crystal & symmetry & case & expt. & method & remark & result \\
\hline
AlSnS$_{2}$ & I4/mcm, No. 140 & - & - & PBEsol & - & ΔH$_{f}$ -0.7 eV atom⁻¹ \\
(100)-oriented Tl$_{2}$ZnSnSe$_{4}$ surface & I-42m, No. 121 & 4.0 Å thin film & - & HSE06 & - & valence band maximum below the vacuum level 6.0 eV \\
rock-salt SrS & Fm-3m & - & band gap 4.1 eV & HSE06 & - & theoretical E$_{gap}$ 3.5 eV \\
(010)-oriented Hf$_{2}$CoAu surface & P2$_{1}$/m, No. 11 & 8.3 Å thin film & - & LDA & doubtful: it includes the strain energy of another functional's geometry & surface formation energy 2.2 J m⁻² \\
ZnO & I4cm, No. 108 & - & ZnO (zincite, P63mc): formation enthalpy -348 kJ/mol (298 K) & HSE06 & - & ΔH$_{f}$ -1.5 eV atom⁻¹ \\
Ba$_{2}$Ti$_{2}$O$_{5}$ & P4/mmm, No. 123 & neutral titanium vacancy, 36-atom simulation cell & - & r2SCAN & - & average displacement of first-nearest-neighbor atoms away from the defect site 0.259 angstrom; largest atomic shift in the host crystal 0.375 angstrom \\
AgGaSSe & I2$_{1}$2$_{1}$2$_{1}$, No. 24 & - & - & r2SCAN & - & unit-cell edge length a 5.766 angstrom; unit-cell parameter b 5.986 angstrom; unit-cell edge length c 10.70 angstrom \\
GaAl$_{4}$N$_{5}$ & Immm, No. 71 & - & - & HSE06 & - & unit-cell edge length a 2.877 angstrom; unit-cell parameter b 4.068 angstrom; unit-cell edge length c 14.39 angstrom; theoretical density 4.883 g/cm3; average nearest-neighbour interatomic distance 2.018 angstrom; shortest nearest-neighbor distance 2.006 angstrom \\
SrScPd2Al & I-4m2 & neutral O interstitial, 25-atom cell & - & PBEsol & - & electronic DOS in a window of about ±0.4 eV centered on the Fermi energy 0.626 states/eV per atom \\
Y$_{2}$Sc$_{2}$Ag$_{7}$Hg & P1, No. 1 & - & - & PBEsol & - & electronic DOS in a window of about ±0.4 eV centered on the Fermi energy 0.374 states/eV per atom \\
(110)-oriented full-Heusler Ba$_{2}$AuSb surface & - & 11.5 Å thin film & - & r2SCAN & - & valence band maximum below the vacuum level 3.1 eV \\
(110)-oriented ScAgZnAl surface & F-43m, No. 216 & 4.5 Å thin film & - & r2SCAN & - & electronic DOS in a window of about ±0.2 eV centered on the Fermi energy 0.901 states/eV per atom \\
Pb$_{3}$O$_{4}$ & Pbam, No. 55 & palladium-for-lead substitution (site 1 of 2), 1 in every 12 substituted & - & LDA & doubtful: it includes the strain energy of another functional's geometry & substitution energy 1.5 eV \\
AlGaGe$_{2}$Se$_{2}$ & P2/m, No. 10 & - & - & PBEsol+D3(BJ) & - & theoretical E$_{gap}$ 0.4 eV \\
HfAu$_{6}$In & C2/m, No. 12 & neutral gold vacancy (next to 8 Au, 1 Hf and 3 In), 32-atom simulation cell & - & HSE12 & - & electronic DOS in a window of about ±0.4 eV centered on the Fermi energy 0.197 states/eV per atom \\
RhPt$_{2}$ZnO$_{6}$ & Cmmm, No. 65 & copper-for-platinum substitution, 1 in every 6 substituted & - & vdW-DF-cx & doubtful: it includes the strain energy of another functional's geometry & substitution energy 0.7 eV \\